Computed values

Compound; Space group; Case; experimental value; Theory; Remark; Result
2H-WSe2; P63/mmc; +1% biaxial strain in the (0001) plane; unstrained WSe2 (P63/mmc): volume 20.15 Å³/atom (diffraction); PBE+D3(BJ); -; mean atomic volume 20.1 Å3/atom
hexagonal Mg2Ni; -; -2.4% biaxial strain in the (10-10) plane; -; r2SCAN; -; density of states N(E) averaged over approximately EF ± 0.4 eV 0.444 states/eV per atom
Cu5Mo; R-3c, #167; -; -; r2SCAN; -; calculated bandgap 0.00 eV
AlLuO3; P3m1, #156; -; AlLuO3 (perovskite, Pnma): density 8.34 g/cm³ (single crystal); PBEsol; -; "density ρ 7.277 g cm⁻³; average nearest-neighbor distance 1.932 Å; length of lattice vector a 3.240 Å; c lattice constant 6.273 Å; average distance from the Al site to its 7 nearest neighbors 2.329 Å"
α-quartz GeO2; P3221; -; -; PW91; -; energy relative to the C2/c phase -31.30 meV/atom
PtCuAl2; Cm; -; -; WC; -; "density of states N(E) averaged over approximately EF ± 0.2 eV 0.262 states/eV per atom; mean Fermi velocity ⟨vF⟩ 7.760 10⁵ m/s"
AgAl2Ni; R3m, #160; -1.5% biaxial strain in the (0001) plane; -; PBEsol; doubtful; strain energy 4.721 meV/atom
trigonal F6GeK2; -; -; a = 5.62, c = 4.65 Å (X-ray diffraction), density 3.32 g/cm³; PBEsol; -; "length of lattice vector a 5.629 Å; c lattice constant 4.643 Å; density ρ 3.452 g cm⁻³; average nearest-neighbor distance 2.046 Å; shortest F–X distance (X in the first shell) 1.820 Å; distance from F to its farthest first-shell neighbor 1.820 Å"
BaO3Ta; Pm-3m, #221; -; -; r2SCAN; -; density of states N(E) averaged over approximately EF ± 0.2 eV 0.230 states/eV per atom
pyrochlore O7Pb2Ta2; -; -; -; PBE; -; average electron effective mass 1.02 m₀
GeO4Sn; Cmmm, #65; +0.8% uniaxial strain along [100]; -; PET-MAD-S 1.6+D3(BJ) (machine-learned potential); -; "strain energy 0.790 meV/atom; axial stress under uniaxial loading (tensile positive) 2.962 GPa"
Ru3VO6; R3; -; -; rev-vdW-DF2; doubtful; mean atomic volume 10.2 Å3/atom
AuF4Na; I4/mcm, #140; -; -; r²SCAN+D3(BJ); -; calculated bandgap 2.43 eV
InNa2Pb; F-43m, #216; -; -; r2SCAN; -; "density of states N(E) averaged over approximately EF ± 0.2 eV 0.602 states/eV per atom; mean Fermi velocity ⟨vF⟩ 6.338 10⁵ m/s"
As2Ga4InN3; R3m, #160; -; -; PET-OMAD-S (machine-learned potential); -; lowest zone-centre optic mode frequency (negative when imaginary) 42.99 cm^-1
spinel In2O4Zn; -; -; -; PBE; -; "length of lattice vector a 9.054 Å; density ρ 6.426 g cm⁻³; average nearest-neighbor distance 2.100 Å"
Na; Fm-3m; -; a = 5.35 Å (fcc, 78 K, induced by deformation at -253 C); PBEsol; doubtful; "average nearest-neighbor distance 3.719 Å; length of lattice vector a 5.260 Å; smallest separation between any sodium atom and another atom 3.719 Å"
Br6Cs2PbSn; P4/mmm, #123; +3.6% uniaxial strain along [100], other dimensions held; -; PBE0; -; calculated bandgap 2.47 eV
MnNNi3; P4/mmm, #123; -; -; SevenNet-l3i5 (machine-learned potential); -; C44 38.92 GPa
Al2InP3; Imm2, #44; -; -; LDA; -; calculated min. direct gap 1.559 eV
HfO4Zr; Pmmn, #59; -; -; optB88-vdW; -; calculated min. direct gap 4.203 eV
PbCuOS; Pmmm; -; -; LDA+U; doubtful; density of states N(E) averaged over approximately EF ± 0.2 eV 0.404 states/eV per atom
As4GaIn5P2; Cm, #8; -; -; PBE; -; mean atomic volume 27.5 Å3/atom
cubic GeMg2; -; -; formation enthalpy -114 kJ/mol; LDA; -; E_f -0.26 eV atom⁻¹